According to r²SCAN+rVV10, anti-Ruddlesden-Popper Sr4P2O has a theoretical band gap of 1.5 eV.

According to DFT-PBEsol, ZrPCl (P-4m2, #115) (at 1 GPa) has a cell volume per atom of 21 Å3/atom.

At the DFT-PBE level, Pt6GeSi2 (P-62m) (+2% biaxial strain in the (0001) plane) shows a lattice parameter a of 6.802 Å, a c lattice constant of 3.451 Å, a density of 15.60 g cm⁻³, a mean nearest-neighbor separation of 2.462 Å, a smallest first-neighbour distance of silicon of 2.396 Å and a maximum distance from Si to its first-shell neighbors of 2.396 Å.

At the PET-OMat-S+D3(BJ) (machine-learned potential) level, Na2CaOF2 (P4/mmm, #123) (-0.5% biaxial strain in the (001) plane) shows a ΔE vs. the undeformed cell of 0.263 meV/atom and an avg. in-plane stress (+ = tension) of -0.520 GPa.

At the DFT-r2SCAN level, SrPbZr2S6 (Pmm2, #25) shows a CBM effective mass of 0.40 m_0.

At the PBE+D3 level, a two-dimensional crystal of SbInSe2Te (remark: doubtful) shows an EA of 4.9 eV.

In the lab, unstrained SrSn2As2 (R-3m) shows a volume of 27.27 Å³/atom (diffraction). According to DFT-PBEsol, SrSn2As2 (R-3m, #166) (+0.8% biaxial strain in the (0001) plane) has a cell volume per atom of 27 Å3/atom.

At the DFT-PBEsol level, Cs6ZnSnS6 (Cm) (-1.2% biaxial strain in the (100) plane) (remark: doubtful) shows a reciprocal of the direction-averaged inverse hole effective mass of 5.385 m_0.

At the MACE-MPA-0 (machine-learned potential) level, ordered Hg0.375Zn0.625S (P3m1, #156) shows a formation energy of -0.5 eV atom⁻¹.

According to DFT-PBE, InAl2 (I4/mmm, #139) has a density of 4.631 g cm⁻³, a mean nearest-neighbor separation of 2.913 Å, a lattice parameter a of 3.104 Å, a c lattice constant of 12.56 Å and an average nearest-neighbor distance at the 12-coordinate In site of 3.134 Å.

According to MACE-MPA-0 (machine-learned potential), HgZnSeTe (R3m, #160) (remark: without LO-TO splitting) has a highest Γ-point phonon frequency of 160 cm^-1.

According to DFT-PBEsol, V3PdHg8 (P4/mmm, #123) (on the lattice of V3PdZn8) has a magnetization M of 0.1 Bohr magnetons per atom.

At the DFT-PBEsol level, ScGaSi2O7 (C2) (on the lattice of ScInSi2O7) shows a mean nearest-neighbor separation of 1.734 Å and an average nearest-neighbor distance at the 6-coordinate Ga site of 2.076 Å.

According to MACE-MPA-0 (machine-learned potential), YVSe4 (P3m1) (remark: doubtful: it includes the strain energy of another functional's geometry) has a formation energy of -0.8 eV atom⁻¹.

According to PBE0, orthorhombic CsPbBr3 has a theoretical E_g (direct) of 4.534 eV.

At the DFT (LDA) level, Pb3Ge2 (R-3m, #166) shows a lowest zone-center optical phonon frequency (negative if imaginary) of 18.25 cm^-1.

At the DFT-r2SCAN level, LiV2O4 (Imma, #74) shows a magnetization M of 0.4 Bohr magnetons per atom.

At the DFT-PBEsol level, ordered Ge0.2Si0.8 (R3m, #160) (+3% uniaxial strain along [11-20]) shows a cell volume per atom of 21 Å3/atom.

According to DFT-PBE, Na2O (Pn-3m) has an elastic constant C11 of 26.06 GPa, an elastic constant C12 of 30.05 GPa and an elastic constant C44 of 14.07 GPa.

In the lab, GaS (P63/mmc) shows a volume of 21.57 Å³/atom (diffraction). According to PBEsol+D3(BJ), β-GaS (P63/mmc) has a cell volume per atom of 21 Å3/atom.

At the DFT-r2SCAN level, a two-dimensional crystal of Sb2STe2 (+1.2% biaxial strain in its plane) shows a CBM effective mass of 0.17 m_0.

At the DFT-PBE level, KLaH2 (P-3m1, #164) shows a mean magnitude of the group velocity on the Fermi surface of 2.784 10⁵ m/s.

At the PBE+D3(BJ) level, ordered MoS1.5Se0.5 (P3m1, #156) shows a formation energy of -0.9 eV atom⁻¹.

According to SevenNet-l3i5 (machine-learned potential), Zr2Nb2WRe (C2/m, #12) has a B_0 of 193 GPa.